Computed values

## cubic calcium fluoride
optB86b-vdW results
c33: 164 GPa
c44: 32.2 GPa
c66: 32.2 GPa
measured: C44 = 33.7 GPa (cubic, single crystal), C66 = 33.8 GPa (fluorite, single crystal)

## NaI (Fm-3m)
BEEF-vdW results
c33: 32.4 GPa
c44: 8.1 GPa
c66: 8.1 GPa
measured: C44 = 7.4 GPa (NaCl structure, single crystal, 298 K, adiabatic, ultrasonic)

## orthorhombic bismuth(III) sulfide
HSEsol results
c33: 67.0 GPa
c44: 33.8 GPa
c66: 7.5 GPa

## InNbO4 (P2/c)
BEEF-vdW results
c33: 259 GPa
c44: 63.0 GPa
c66: 40.8 GPa

## orthorhombic PbAlO(BO3) (Pnma)
RPBE results
c33: 110 GPa
c44: 65.3 GPa
c66: 47.2 GPa

## titanium aluminum carbide 312 MAX phase
revTPSS results
c33: 310 GPa
c44: 129 GPa
c66: 146 GPa

## cubic tungsten (Im-3m)
r²SCAN+rVV10 results
c33: 568 GPa
c44: 158 GPa
c66: 158 GPa
measured: C44 = 160 GPa (bcc)

## sphalerite zinc telluride
PBEsol results
c33: 71.2 GPa
c44: 32.1 GPa
c66: 32.1 GPa
measured: C44 = 31.2 GPa (300 K)

## barite (barium sulfate)
revTPSS results
c33: 100 GPa
c44: 3.5 GPa
c66: 21.0 GPa

## Cs2AgBiBr6 (Fm-3m)
r²SCANh results
c33: 41.6 GPa
c44: 8.0 GPa
c66: 8.0 GPa
measured: C44 = 10.1 GPa (single crystal, 293 K, Brillouin light scattering)

## α-Li2IrO3 (C2/m)
B3LYP results
c33: 186 GPa
c44: 42.6 GPa
c66: 98.0 GPa

## chalcopyrite copper gallium telluride (I-42d)
vdW-DF2 results
c33: 51.8 GPa
c44: 25.7 GPa
c66: 25.9 GPa